DFT results

crystal; symmetry; case; theory; remark; calculated Eg (direct) [eV]; lab value
VN; I41md; -; MVS; doubtful: the gap is so narrow that the bands may be crossed or inverted; 0.169; -
AsMgPSi(010) surface; No. 9; 8.3-Å-thick slab; HSE06; -; 1.561; -
AlBiCa2O6(010) surface; No. 14; 5.6-Å-thick slab; HSE06; -; 2.639; -
NaBeSb; P63/mmc; (11-20) surface, 8.3 Å film; r2SCAN+D4; -; 1.643; -
Al2Se4Zn(101) surface; No. 121; 14.6-Å-thick slab; LDA; -; 1.871; bulk Al2Se4Zn (I-4): band gap = 3.68 eV (single crystal, 10 K, direct, from A exciton series limit, E||c, excitonic reflection spectra)
CaO3(100) surface; No. 41; 11.3-Å-thick slab; optB88-vdW; -; 2.306; -
ceria (CeO2); No. 225; (111)-oriented surface, 15.6-Å-thick slab; HSE06; -; 3.671; bulk CeO2 (fluorite, Fm-3m): smallest direct gap = 3.37 eV (powder, diffuse reflectance)
Cd3MgS2Te2(010) surface; No. 8; 4.3-Å-thick slab; HSE06; -; 3.200; -
Mg3N4SnSr(010) surface; No. 8; 3.4-Å-thick slab; optPBE-vdW; -; 0.471; -
Cu2HfS2Se; No. 12; -; r2SCAN+SOC; -; 1.114; -
ordered CdS0.75Te0.25(11-20) surface; No. 160; 6.3-Å-thick slab; HISS+SOC; -; 2.618; -
BiCa2LaO6(11-20) surface; No. 148; 6.0-Å-thick slab; HSE06; -; 3.037; -